| Crystal | Space group | Case | Functional | Calculated minimum direct band gap [eV] | measured |
|---|---|---|---|---|---|
| high-temperature tetragonal niobium oxyphosphate | - | - | HSE06 | 5.190 | - |
| orthorhombic AlBN2 | Pmc21, #26 | - | M05 | 7.080 | - |
| monoclinic SnPbGe3Si3 | Pm, #6 | +0.8% isotropic strain within the (001) plane | HSE06 | 0.164 | - |
| rhombohedral H4SnNCl3 | R3, #146 | - | DD-r2SCANH | 4.867 | - |
| tetragonal Ba4Sb2O | I4mm, #107 | lattice parameters set to Sr4Sb2O values | HSE06 | 0.762 | - |
| trigonal BaSr2Te3 | P-3m1, #164 | - | DSH | 3.554 | - |
| orthorhombic copper germanium sulfide (Cu2GeS3) | Cmc21, #36 | - | PBEsol | 0.359 | Cu2GeS3 (Cc): band gap 1.65 eV (powder, 295 K, quantum-efficiency edge) |
| Ca3S2Te | P-3m1 | -0.75% biaxial strain in the (0001) plane | HSE06 | 2.915 | - |